DFT results

Tl3ClBr2 in P-6m2
functional: LDA
remark: without LO-TO splitting
highest-frequency Γ mode without LO–TO splitting: 154 cm⁻¹

α-quartz SiO2 in P3121, -2% uniaxial strain along [0001]
functional: PBE0@PBE
calculated minimum direct energy gap: 8.783 eV
measured: unstrained SiO2 (P42/mnm): optical gap = 8.75 eV (single crystal, 290 K, optical absorption threshold)

CrSi2 in P6_422, no. 181, +1.2% uniaxial strain along [0001]
functional: PBE
electron band mass: 0.85 mₑ
measured: unstrained CrSi2 (C40, P6222): electron mass = 20.2 m_e (density-of-states)

LaB2 in P6/mmm, no. 191, +1.5% biaxial strain in the (11-20) plane
functional: PBE
average volume per atom: 14.0 Å^3/atom

TlLiI2 in P4/mmm, no. 123
functional: LDA
average volume per atom: 30.6 Å^3/atom

BiTaO4 in I4_1/amd, no. 141
functional: PW91
relative total energy (Cmmm phase taken as zero): -33.78 meV per atom

WSe2, 2D slab
functional: HSEsol
calculated minimum direct energy gap: 1.983 eV

InAgBr2 in R3m, no. 160, at 3 GPa
functional: PBEsol
relative volume change: -21.03 %

Pb3Ge5S3Se5, 2D slab
functional: r2SCAN+rVV10
hole effective mass mh* harmonically averaged over directions: 0.326 mₑ

Sc2Ge2S5 in P-3m1, no. 164
functional: r2SCAN
hole effective mass mh* harmonically averaged over directions: 0.377 mₑ

Fe2CoNi5 in Pmmm, -2.4% biaxial strain in the (100) plane
functional: PBEsol
magnetic moment per atom: 1.28 μ_B/atom

TaNbN2 in Imm2, no. 44
functional: MACE-MPA-0 (machine-learned potential)
bulk modulus B: 407 GPa

TiS in P6_3/mmc, no. 194, +3% uniaxial strain along [11-20], other dimensions held
functional: SevenNet-0 (machine-learned potential)
remark: without LO-TO splitting
highest-frequency Γ mode without LO–TO splitting: 374 cm⁻¹

GeTe in P63/mmc
functional: rev-vdW-DF2
average volume per atom: 27.5 Å^3/atom
measured: GeTe (Fm-3m): volume = 27.16 Å³/atom (diffraction)

cubic perovskite CsSrF3
functional: PBE
remark: doubtful
hole effective mass mh* harmonically averaged over directions: 4.591 mₑ

ScCu2InO4 in C2/m, no. 12
functional: SevenNet-0 (machine-learned potential)
remark: without LO-TO splitting
highest-frequency Γ mode without LO–TO splitting: 661 cm⁻¹

rock-salt ZrS in Fm-3m
functional: PBE
remark: doubtful
average DOS within approximately ±0.2 eV of the Fermi level: 0.663 states/eV per atom

CdZnAsF in P-6m2, no. 187, at 6 GPa
functional: LDA
average volume per atom: 18.8 Å^3/atom

MgZnO2 in I-42d, no. 122, -0.5% biaxial strain in the (100) plane
functional: HSE06@PBE
calculated band gap: 3.79 eV
measured: MgZnO2 (alloy, P63mc): band gap = 4.5 eV (film)

Sn2Zr3CGe4 in Imm2
functional: PBEsol
ΔEf: 0.31 eV/atom

Ti6AlSb in P-6m2, no. 187, at 7.5 GPa
functional: r2SCAN
average DOS within approximately ±0.2 eV of the Fermi level: 0.914 states/eV per atom

β-Y2Si2O7 in C2/m, -1% biaxial strain in the (100) plane
functional: SevenNet-l3i5 (machine-learned potential)
E_strain: 1.612 meV per atom
⟨σ∥⟩ (tension positive): -1.921 GPa

Fe3SSe2 in P4/nmm, -0.8% biaxial strain in the (001) plane
functional: rev-vdW-DF2
average volume per atom: 17.2 Å^3/atom

AuI, 2D slab
functional: r2SCAN
E_vac − E_VBM: 5.11 eV